DFT results

r²SCAN predicts that Ca2Hf2Ge2O (I4/mmm) has an average volume per atom of 20.9 Å^3/atom.
GGA-PBE predicts that Cs6AlSb3 (P63/m) has an average volume per atom of 55.7 Å^3/atom. Experimentally, Cs6AlSb3 (P21/m) has a volume of 44.02 Å³/atom (diffraction).
r²SCAN gives K2Ta3Se9 (Cm) (no spin) an average volume per atom of 30.6 Å^3/atom.
r²SCAN gives NaFeP (P4/nmm) an average volume per atom of 17.1 Å^3/atom.
r2SCAN+rVV10 gives BaAu2Te2 (Pnma) an average volume per atom of 28.8 Å^3/atom.
r2SCAN+rVV10 predicts that Y2Pd3Te3 (Imm2) has an average volume per atom of 25.4 Å^3/atom.
r2SCAN+rVV10 gives Fe3GeTe2 (P63/mmc) an average volume per atom of 19.4 Å^3/atom.
GGA-PBE predicts that Gd2O2Te (gadolinium oxytelluride) (I4/mmm) has an average volume per atom of 20.1 Å^3/atom. When it is measured, the volume is 19.67 Å³/atom (diffraction).
GGA-PBE gives Ba3Au2As2 (Immm) an average volume per atom of 31.2 Å^3/atom.
r²SCAN gives Co2RhPt2 (P4/m) an average volume per atom of 13.5 Å^3/atom.
GGA-PBE predicts that CuSeS8 (C2) has an average volume per atom of 38.1 Å^3/atom.
r2SCAN+rVV10 gives CsSrCl3 (cesium strontium chloride) (Cmcm) an average volume per atom of 33.2 Å^3/atom.
r²SCAN predicts that Pt2Cu3Al3 (Pn-3m) has an average volume per atom of 13.4 Å^3/atom.
GGA-PBE gives Na2CuBe3P3 (Imm2) an average volume per atom of 14.9 Å^3/atom.
GGA-PBE predicts that CaNi5 (P6/mmm) has an average volume per atom of 13.8 Å^3/atom.
r2SCAN+rVV10 predicts that Co2TeO6 (P312) has an average volume per atom of 10.0 Å^3/atom.